DFT results

Task: estimate the DFT-r2SCAN result for Nb$_{6}$MoCr (I4/mmm).
Answer: calculated energy gap 0.00 eV

Q: What does DFT-PBEsol give for a neutral missing arsenic atom (VAs) in Hf$_{4}$SnC$_{2}$As (P$\bar{6}$m2) (32-site supercell) (remark: doubtful: the average over energy may be far from the value at the Fermi level itself, and can even change the other way)?
A: The DOS within ~0.4 eV of E$_{F}$ is 0.337 states/eV per atom.

Task: estimate the PET-OMat-S (machine-learned potential) result for NbMnIrAl (F$\bar{4}$3m).
Answer: bulk modulus B$_{0}$ 226 GPa

Q: What does DFT-HSE06 give for a neutral N vacancy (site 4 of 4) in Al2B5N7 (Cm) (42-atom cell)?
A: The calculated widest gap in the density of states around E$_{F}$ is 2.779 eV and the calculated highest occupied to lowest unoccupied eigenvalue gap is 0.000 eV.

Q: What does MACE-MPA-0 (machine-learned potential) give for LiInSe2 (I41/amd)?
A: The modulus of rigidity (Hill average) is 20.72 GPa, the isotropic Young's modulus in the Voigt–Reuss–Hill (VRH) scheme is 51.82 GPa, the elastic stiffness constant C$_{11}$ is 78.62 GPa, the elastic stiffness constant C$_{12}$ is 25.33 GPa, the elastic stiffness constant C$_{13}$ is 18.85 GPa and the elastic stiffness constant C$_{33}$ is 43.30 GPa.

Q: What does vdW-DF2 give for a (001) slab of Ni$_{8}$Te (I4/mmm) (7.2-Å-thick slab) (remark: doubtful: it includes the strain energy of another functional's geometry)?
A: The γ$_{surf}$ is 1.03 J/m².

Task: estimate the optB86b-vdW result for CuCr2O4 (Fd-3m).
Answer: DOS within ~0.4 eV of E$_{F}$ 0.562 states/eV per atom, spin polarisation of the electronic states near the Fermi level 97.97 % and max. atomic spin moment m$_{s}$ 2.580 μB
In the lab, CuCr2O4 (Fddd) shows an ordered moment of 2.61 μB (for Cr, 2 K, neutron powder diffraction).

Task: estimate the vdW-DF-cx result for a (100) film of HfNbAg (about 8 Å thick, with Cu for the outermost Ag).
Answer: DOS within ~0.2 eV of E$_{F}$ 0.830 states/eV per atom

Q: What does PET-OMAD-S (machine-learned potential) give for Ta$_{3}$WAl$_{12}$ (Immm)?
A: The bulk modulus B$_{0}$ is 133 GPa.

Q: What does vdW-DF-cx give for a neutral missing aluminum atom (VAl) (site 2 of 3) in TiRu$_{6}$Al$_{5}$ (I4/mmm) (24-site supercell) (remark: doubtful)?
A: The DOS within ~0.4 eV of E$_{F}$ is 0.854 states/eV per atom.

Task: estimate the DFT-PBEsol result for a (100) slab of FeRh$_{2}$Ge (I4/mmm) (5.9-Å-thick slab).
Answer: mean NN distance 2.551 Å, slab thickness between the outermost nuclei 4.087 Å and minimum interatomic distance 2.518 Å

Task: estimate the DFT-r2SCAN result for the (110) surface of Sc2Zr3Ni2 (C2/m) (9.3 Å film).
Answer: work function 3.65 eV